Computed values

At the DFT (PBEsol) level, Ca₂LaN₂ (R3̄m, rhombohedral) shows a volume per atom of 21.6 Å³ per atom. According to MACE-MPA-0 (machine-learned potential), Ta4V4Fe3Co (P4/nbm) has a volume per atom of 14.1 Å³ per atom. According to SevenNet-l3i5 (machine-learned potential), NbW₅Ga₂ (P4̄m2, tetragonal) has a volume per atom of 16.1 Å³ per atom. At the r2SCAN meta-GGA level, brownmillerite-type Ca₂Al₂O₅ shows a volume per atom of 11.3 Å³ per atom. At the DFT (PBEsol) level, BiSb5Te8 (Immm) shows a volume per atom of 32.8 Å³ per atom. According to DFT (PBEsol), Zn₇S₃Te₃Se (Cm, monoclinic) has a volume per atom of 23.2 Å³ per atom. At the PET-OMat-S (machine-learned potential) level, hexagonal Fe₃Ge shows a volume per atom of 11.9 Å³ per atom. When it is measured, the volume is 12.21 Å³/atom (diffraction). At the PET-OMat-S (machine-learned potential) level, Sb₃AsAg₄Se₈ (R3̄m, rhombohedral) shows a volume per atom of 23.6 Å³ per atom.